compound, space group, lab value, method, result
CN₄Ti₅, I4/m, -, the RPA on formation and cohesion (on r2SCAN's orbitals), RPA atomization energy per atom 6.54 eV atom⁻¹
(100) Fe₂MnRu surface, P4/mmm, -, r²SCAN, specific surface energy 2.49 J/m2
Al₂NiO₅, P1̄, -, r2SCAN+U, mass density 4.47 g cm⁻³; energy above the lowest-energy combination of other phases 76 meV per atom
Mn₆Nb₂Ti₃Zn, P1̄, -, r²SCAN, maximum local magnetic moment 3.13 μB; saturation magnetization 0.00 T; unsigned degree of spin polarisation at EF 0.00 %
MgMn2Pd3, P2/m, -, r²SCAN, mass density 8.34 g cm⁻³; energy above the lowest-energy combination of other phases 20 meV per atom; cohesion energy 3.99 eV atom⁻¹; density of states at the Fermi energy 0.19 per eV per atom
PTi₂, Pnma, PTi2 (P-62m): volume = 14.75 Å³/atom (diffraction), r²SCAN, cell volume per atom 14.7 Å³ per atom
(310) Co₄Ge₂Lu surface, P4₂/mnm, -, r²SCAN, E_vac − EF 4.09 eV
Ba₂CrH₁₂MnRu₂, Pc, -, r2SCANh, mass density 4.80 g cm⁻³; energy above the lowest-energy combination of other phases -1 meV per atom